Simulation summary

## CsCl-type LiAu in Pm-3m, +4.5% shear strain between [001] and [110]
DFT (PBE) results
density of states within about 0.2 eV of the Fermi level: 0.250 states/eV per atom

## ordered W0.5Mo0.5SSe in P-6m2, -0.5% biaxial strain in the (0001) plane
HSE06@PBE results
calculated band gap: 1.26 eV
measured: W0.5Mo0.5SSe (alloy, P63/mmc): optical gap 1.74 eV (nanostructure, UV-Vis absorbance)

## vacancy-ordered double perovskite Cs2PbCl6, at 6 GPa
DFT (PBE) results
remark: without LO-TO splitting
highest zone-center phonon: 291 cm⁻¹

## Ca2TiRuO6 in P4/mmm
DFT (PBE) results
formation energy: -2.42 eV per atom